Simulation summary

r²SCAN+D3(BJ)-ATM predicts that HfGe3O8 (No. 10) has a calculated largest eigenvalue gap in the neighborhood of the Fermi level of 2.327 eV and a calculated gap between the highest occupied and lowest unoccupied levels of 2.327 eV.
TASK gives CuPt2S4 (No. 10) a calculated largest eigenvalue gap in the neighborhood of the Fermi level of 0.423 eV and a calculated gap between the highest occupied and lowest unoccupied levels of 0.423 eV.
r²SCANh gives AgFe2GaTe4 (I-42m) a calculated largest eigenvalue gap in the neighborhood of the Fermi level of 1.605 eV, a calculated gap between the highest occupied and lowest unoccupied levels of 1.605 eV and a largest single-site spin moment (m_max) of 3.511 Bohr magnetons.
HSE06 predicts that Ge substituting for P in GaAl2PSb2 (Cm) (1 in 6) has a calculated largest eigenvalue gap in the neighborhood of the Fermi level of 1.234 eV and a calculated gap between the highest occupied and lowest unoccupied levels of 0.000 eV.
HSE06 gives In4PAs2Sb (No. 82) a calculated largest eigenvalue gap in the neighborhood of the Fermi level of 0.458 eV and a calculated gap between the highest occupied and lowest unoccupied levels of 0.458 eV.
vdW-DF-C09 gives neutral copper at an interstitial site (Cu_i) in PbB2O3F2 (No. 157) (supercell size: 24 atoms) a calculated largest eigenvalue gap in the neighborhood of the Fermi level of 2.693 eV and a calculated gap between the highest occupied and lowest unoccupied levels of 0.000 eV.
LDA gives a neutral vacancy on the indium sublattice (V_In) in InAgGeSe4 (No. 82) (supercell size: 35 atoms) a calculated largest eigenvalue gap in the neighborhood of the Fermi level of 0.383 eV and a calculated gap between the highest occupied and lowest unoccupied levels of 0.112 eV. When undoped InAgGeSe4 (tetragonal) is measured, the band gap is 1.58 eV.
r²SCAN+D3(BJ) predicts that In substituting for Cd in Fr2CdTe2 (Ibam) (1 in 6) has a calculated largest eigenvalue gap in the neighborhood of the Fermi level of 1.384 eV and a calculated gap between the highest occupied and lowest unoccupied levels of 0.286 eV.
r²SCAN predicts that antimony incorporated on the sulfur sublattice (Sb_S) (5-fold site) in CuScCaS3 (No. 63) (1 out of 18) has a calculated largest eigenvalue gap in the neighborhood of the Fermi level of 0.728 eV and a calculated gap between the highest occupied and lowest unoccupied levels of 0.000 eV.
TASK predicts that hafnium trisulfide (No. 11) has a calculated largest eigenvalue gap in the neighborhood of the Fermi level of 1.955 eV and a calculated gap between the highest occupied and lowest unoccupied levels of 1.955 eV. Experimentally, HfS3 (P21/m) has an optical gap of 1.95 eV (ZrSe3 type, diffuse reflectance spectroscopy).
HSE06 gives lead incorporated on the indium sublattice (Pb_In) (site 3 of 5) in Ga3In5P8 (No. 8) (1 out of 15) (remark: doubtful: differences from other cells or methods may come from unequal k-meshes, smearings or other settings) a calculated largest eigenvalue gap in the neighborhood of the Fermi level of 0.985 eV.
PBEsol predicts that Ta2AlLaO8 (No. 8) has a calculated largest eigenvalue gap in the neighborhood of the Fermi level of 3.406 eV and a calculated gap between the highest occupied and lowest unoccupied levels of 3.406 eV.
HSE06 predicts that platinum incorporated on the aluminum sublattice (Pt_Al) (site 1 of 3) in aluminum tetraoxycarbide (No. 36) (1 out of 24) has a calculated largest eigenvalue gap in the neighborhood of the Fermi level of 2.064 eV, a calculated gap between the highest occupied and lowest unoccupied levels of 1.626 eV, a total spin magnetic moment of the cell of 1 Bohr magnetons and a largest single-site spin moment (m_max) of 0.223 Bohr magnetons.
MS0 predicts that Pb substituting for Sc in Sc2CdSe4 (I41/amd) (1 in 8) has a calculated largest eigenvalue gap in the neighborhood of the Fermi level of 0.333 eV and a calculated gap between the highest occupied and lowest unoccupied levels of 0.000 eV.
r²SCANh gives indium monotelluride (No. 140) a calculated largest eigenvalue gap in the neighborhood of the Fermi level of 0.627 eV and a calculated gap between the highest occupied and lowest unoccupied levels of 0.627 eV. In experiments on it, the band gap is 0.22 eV (polycrystal, optical absorption).
HISS predicts that Sn2As2Te5 (No. 164) has a calculated largest eigenvalue gap in the neighborhood of the Fermi level of 0.306 eV and a calculated gap between the highest occupied and lowest unoccupied levels of 0.306 eV.